compound & space group & case & theory & remark & mean atomic volume [Å^3/atom] & lab value \\
\hline
CaAu$_{2}$Ag$_{2}$ & I4/mmm & - & DFT-PBEsol & - & 20.6 & - \\
GaBAs$_{2}$ & P-4m2 & under 3 GPa pressure & DFT-r2SCAN & - & 17.5 & - \\
W2N & P63/mmc & +1.5% biaxial strain in the (10-10) plane & DFT-r2SCAN & - & 12.3 & - \\
ordered Zn$_{0.75}$Cd$_{0.25}$Te & Amm2 & - & HISS+SOC & - & 31.6 & - \\
Au$_{2}$AgIn & P4/mmm & - & DFT-PBEsol & - & 17.9 & - \\
ordered PbSe$_{0.8}$Te$_{0.2}$ & R3m & - & DFT-PBEsol & - & 37.8 & - \\
SiSn & Cm & at 3 GPa & DFT-HSE06 & - & 25.7 & - \\
Rh$_{3}$In & P6$_{3}$/mmc & - & PET-MAD-S 1.6 (machine-learned potential) & - & 15.1 & - \\
infinite-layer LaNiO$_{2}$ & - & (001) plane strained biaxially by -1.6% & DFT-HSE06 & doubtful & 12.8 & - \\
ordered SrZr$_{0.5}$Ti$_{0.5}$O$_{3}$ & C2/m & (001) plane strained biaxially by -1.6% & r²SCAN+D3(BJ)-ATM & - & 12.6 & - \\
ordered ZnS$_{0.4}$Se$_{0.4}$Te$_{0.2}$ & R3m & (10-10) plane strained biaxially by -1.5% & DFT-PBEsol & - & 21.7 & - \\
Nb2MoRu4Rh & P4/mmm & - & DFT-PBEsol & - & 14.6 & - \\
Rb2LiAgThO4 & Cm & - & DFT-PBEsol & - & 17.3 & - \\
CuSnBi & F-43m & - & optB88-vdW & - & 25.1 & - \\
IrB$_{2}$ (iridium diboride) & Pmmn & - & PET-MAD-S 1.6 (machine-learned potential) & - & 9.5 & - \\
TiTaV$_{2}$Ge$_{2}$ & P4mm & - & DFT (LDA) & - & 14.5 & - \\
Ag$_{2}$CdSnS$_{4}$ & Pm & +4.5% [100] uniaxial strain & DFT-r2SCAN & - & 25.1 & - \\
Sc$_{5}$InN$_{6}$ & P2/m & - & DFT-r2SCAN & - & 11.6 & - \\
Pb$_{3}$MgSnS$_{5}$ & R3m & - & r²SCAN-L & - & 24.4 & - \\
InGa2AlP4 & I-4 & - & DFT-PBEsol & - & 21.4 & - \\
MnNi3S4 & P-43m & -0.75% biaxial strain in the (110) plane & DFT-r2SCAN & - & 16.5 & - \\
calcium ferrite-type strontium indium oxide & - & (001) plane strained biaxially by -1.6% & DFT-r2SCAN & - & 13.0 & unstrained SrIn2O4 (Pnma): volume = 13.10 Å³/atom (diffraction) \\
B$_{5}$P$_{2}$AsBi$_{2}$ & C2 & under 20 GPa pressure & DFT (LDA) & - & 12.9 & - \\
Au$_{2}$HgSiS$_{3}$Te & Cm & - & DFT-PBEsol & - & 23.6 & - \\